Q: What does r2SCAN give for the (001) surface of SrCuAl3 (I4mm)?
A: The E_surf is 1.2 J m⁻².

Q: What does r2SCAN give for Ba2Ca3Si2N6 (C2/m)?
A: The optical dielectric constant calculated with r2SCAN is 5.15.

Task: estimate the HSE06 result for LiNiAlBr₆ (R3, no. 146).
Answer: calculated bandgap 3.8 eV

Q: What does r2SCAN give for RbLi₆(BO₃)₂F (Pnma, no. 62)?
A: The atomic volume is 11 A^3/atom.
Experimentally, it has a volume of 10.66 Å³/atom (296 K, diffraction).

Q: What does HSE06 give for AlHfTaO₆ (P4₂nm, no. 102)?
A: The calculated bandgap is 4.5 eV.

Q: What does r2SCAN give for the (10-10) surface of ZnMoN2 (P63mc)?
A: The E_vac − EF is 4.8 eV.

Q: What does r2SCAN+rVV10 give for a neutral Ag vacancy in Ag3AuSe2 (I4132)?
A: The change in net magnetic moment per vacancy is 0.00 μ_B.

Task: estimate the LDA result for In₂WO₆ (P4₂/mnm, no. 136).
Answer: atomic volume 12 A^3/atom